Compound; Space group; Case; Functional; Volume [Å³/atom]; expt.
IrSF; P3m1; under an applied pressure of 4 GPa; vdW-DF-C09; 14.0; -
Si; Ia-3; -0.5% biaxial strain in the (111) plane; HSE06; 18.0; unstrained Si (Ia-3): volume 18.26 Å³/atom (diffraction)
LiLa2AuO2Se2; P-4m2; -; LDA; 18.1; -
chalcopyrite AgGaS2; I-42d; (001) in-plane biaxial strain of -1.5%; PBEsol; 20.8; unstrained AgGaS2 (I-42d): volume 21.30 Å³/atom (diffraction)
Pd2AgZn; P4/mmm; -; vdW-DF3-opt2; 15.0; -
Be3Zn2O5; R3m; -; PBEsol; 8.7; -
MgCd2ZnS4; Pm; -; r2SCAN+D4; 22.9; -
VMoAs2; P-3m1; -; PBEsol; 15.2; -
IrRu3; P63/mmc; -; PET-OMAD-S (machine-learned potential); 13.5; -
BaSr2CaSe3S; Pm; -; PBEsol; 29.3; -
WRu3Si4; R3; -; LDA; 13.1; -
PbS2; P42/mnm; -; PET-OMat-S (machine-learned potential); 27.6; -
WMoSi4; P4/nmm; -; PET-OMat-S (machine-learned potential); 13.6; -
BaCu2Bi2; P4/nmm; -; HSE06; 25.8; -
Sn5GeSi4C2; Cm; (001) in-plane biaxial strain of +1%; HSE06; 21.9; -
MgCu2Ga; P4/mmm; -; HISS; 14.2; -